r2SCAN predicts that Ga2Zn2O5 [R3m] ((10-10)-plane biaxial strain: +3%) (remark: without LO-TO splitting) has a highest zone-center phonon of 698 cm⁻¹.
r2SCAN gives BeMg3SeTe3 [P3m1] (remark: without LO-TO splitting) a highest zone-center phonon of 453 cm⁻¹.
PBEsol gives Be2BaP2 [I4/mmm] (remark: without LO-TO splitting) a highest zone-center phonon of 568 cm⁻¹.
optB86b-vdW predicts that HfAg2 [P6/mmm] (remark: without LO-TO splitting) has a highest zone-center phonon of 186 cm⁻¹.
PBEsol predicts that Sn2BaO3 [C2/c] (remark: without LO-TO splitting) has a highest zone-center phonon of 597 cm⁻¹.
PET-OMat-S (machine-learned potential) predicts that Al4Cu2PtIr [Cmm2] (remark: without LO-TO splitting) has a highest zone-center phonon of 450 cm⁻¹.
HISS predicts that fluorite-type LuH2 [Fm-3m] (remark: without LO-TO splitting) has a highest zone-center phonon of 1247 cm⁻¹. In the lab, it shows a highest zone-centre phonon of 1200 cm⁻¹ (powder, Raman spectroscopy).
r2SCAN predicts that ScNbMoGa [P4mm] (remark: without LO-TO splitting) has a highest zone-center phonon of 270 cm⁻¹.